When gallium(II) sulfide (GaS) (P2/m) is calculated with HSE06+D3, the cell volume per atom is 21 Å³/atom. Experiment gives GaS (P63/mmc) a volume of 21.57 Å³/atom (diffraction).
When BaO48Pb14SnTi16 (P4mm) is calculated with r2SCAN, the cell volume per atom is 13 Å³/atom.
We ran HSE06 on rock-salt calcium telluride and found that its cell volume per atom is 32 Å³/atom. When it is measured, the volume is 31.93 Å³/atom (diffraction).
We ran r2SCAN on Pt5Si3 (C2/m) and found that its cell volume per atom is 17 Å³/atom.
When zinc-blende magnesium sulfide is calculated with r2SCAN+rVV10, the cell volume per atom is 22 Å³/atom. As measured, MgS (Fm-3m) has a volume of 17.61 Å³/atom (diffraction).
When AsInO6Si (P2/m) is calculated with HSE06, the cell volume per atom is 10 Å³/atom.
We ran r2SCAN+rVV10 on BiClF10S2Sr6 (I4mm) and found that its cell volume per atom is 18 Å³/atom.
We ran r2SCAN on InLiPtTi (F-43m) and found that its cell volume per atom is 16 Å³/atom.
We ran r2SCAN on Be4HgTe4 (R3m) and found that its cell volume per atom is 24 Å³/atom.
When Ga2GeN4Zn (Pmc2_1) is calculated with r2SCAN, the cell volume per atom is 11 Å³/atom.
When MoGeAs (C2/m) is calculated with HSE06, the cell volume per atom is 17 Å³/atom.
When Al2Ga3KP6Sn (P3m1) is calculated with HSE06, the cell volume per atom is 22 Å³/atom.
When BiCaMg4Sb3Sr (P2_1/m) is calculated with r2SCAN, the cell volume per atom is 31 Å³/atom.
When B6O12SeZn4 (I-43m) is calculated with HSE06, the cell volume per atom is 10 Å³/atom. In the lab, B6O12SeZn4 (I-43m) shows a volume of 9.85 Å³/atom (100 K, diffraction).
When niobium monohydride (NbH) (R-3m) is calculated with r2SCAN+D4, the cell volume per atom is 11 Å³/atom.
We ran r2SCAN on CaZnO2 (Pnma) and found that its cell volume per atom is 12 Å³/atom.
We ran r2SCAN on IrOs2SbTe5 (Pnma) and found that its cell volume per atom is 24 Å³/atom.
We ran r2SCAN+rVV10 on In4PdRu3 (Im-3m) and found that its cell volume per atom is 16 Å³/atom.
When AlCu5Zn4 (P4/m) is calculated with r2SCAN, the cell volume per atom is 13 Å³/atom.
We ran HSEsol on ordered Mg0.5Cd0.5Te (P-4m2) and found that its cell volume per atom is 34 Å³/atom.
We ran r2SCAN+rVV10 on ordered OsTe0.75Se1.25 (P1) and found that its cell volume per atom is 19 Å³/atom.
We ran r2SCAN+rVV10 on Ba6LiS6ScTe4 (P-3) and found that its cell volume per atom is 30 Å³/atom.
We ran r2SCAN+U on copper titanate (CuTiO3) (P-1) and found that its cell volume per atom is 11 Å³/atom.
When Cu2Li2LuTe4 (C2/m) is calculated with r2SCAN+D4, the cell volume per atom is 24 Å³/atom.
When Cs3AuSi4 (Pmmn) is calculated with HSE06, the cell volume per atom is 36 Å³/atom.
We ran r2SCAN+D4 on Hf3TiTe2 (P4mm) and found that its cell volume per atom is 24 Å³/atom.
We ran HSE06 on LaNb3O6 (P6_322) and found that its cell volume per atom is 13 Å³/atom.
When Al2As10Au3GaLi10Zn4 (C222) is calculated with HSE06, the cell volume per atom is 18 Å³/atom.
When ordered InAs0.2P0.8 (I-4) is calculated with r2SCAN+rVV10, the cell volume per atom is 26 Å³/atom.
We ran r2SCAN on PPbSSb (R3m) and found that its cell volume per atom is 26 Å³/atom.
We ran r2SCAN on Co5Ge3 (P-62m) (ISPIN = 1) and found that its cell volume per atom is 12 Å³/atom.
We ran PBEsol on silica (SiO2) (Ia-3d) and found that its cell volume per atom is 15 Å³/atom. As measured, SiO2 (P3221) has a volume of 12.58 Å³/atom (298 K, diffraction).